DFT results

Compound & Symmetry & Functional & Result & experiment \\
\hline
GaTe (gallium telluride) & R3m, #160 & Boltzmann equation in r2SCAN+D4 & relative coherence contribution to the lattice thermal conductivity at room temperature (BTE, r2SCAN) 0.16 %; direction-averaged lattice thermal conductivity κL at room temperature from dispersion-corrected r2SCAN 12.7 W/m-K; ⟨Γ/ω⟩ (phonon BTE, r2SCAN, 300 K) 0.62 %; smallest principal value of the lattice thermal conductivity tensor at room temperature from the Boltzmann transport equation with r²SCAN 1.37 W/m-K; ratio of κL in the most conductive direction to that in the least conductive at room temperature (Boltzmann transport, r²SCAN) 13.41 & GaTe (C2/m): thermal conductivity = 8 W/(m K) (single crystal, 300 K, laser flash) \\
CaTa₂O₆ (calcium metatantalate) & Pbcn, #60 & HSE06 & phonon thermal conductivity in the direction of highest conductivity at room temperature from HSE06 Boltzmann transport calculations 6.42 W/m-K & - \\
GaZr₄Se₈ & R3̄m, #166 & r2SCAN+rVV10 & formation energy per atom -1.41 eV atom⁻¹ & - \\
Rb₃SbSe₄ & Pnma, #62 & DD-r2SCANH with spin-orbit coupling & calculated energy gap 3.20 eV & - \\